Calculated properties

Crystal	Symmetry	System	Theory	Remark	Result	experiment
Ga3YN4	Cm	-	PBEsol	-	volume per atom 13 Å3/atom	-
ordered Hf0.5Ti0.5SnS4	C2/m	-	MACE-MPA-0+D3(BJ) (machine-learned potential)	-	bulk elastic modulus 59 GPa	-
ordered Ge0.25Si0.75O2	P312	-	HSE06@PBE	-	calculated energy gap 6.5 eV	-
monoclinic HfO2	P21/c	+2% uniaxial strain along [010]	revTPSS	-	calculated lowest direct bandgap 4.130 eV	unstrained HfO2 (monoclinic, P21/c): smallest direct gap 5.61 eV (powder, 300 K, diffuse reflectance)
Zr2VRu3Si3	Amm2	+1.8% shear strain between [100] and [010]	PBE	doubtful: differences from other cells or methods may come from unequal k-meshes, smearings or other settings	maximum site-projected spin moment 0.970 Bohr magnetons	-
HgAlO2	R-3m	-	PET-MAD-S 1.6 (machine-learned potential)	-	volume per atom 11 Å3/atom	-
ordered Ga0.75Al0.25N	P3m1	(0001) plane strained biaxially by +0.5%	LDA	-	volume per atom 11 Å3/atom	-
ordered Ta0.5Nb0.5As0.5P0.5	Pmm2	(001) plane strained biaxially by -0.75%	revTPSS	doubtful	DOS within ~0.2 eV of E_F 0.114 states/eV per atom	-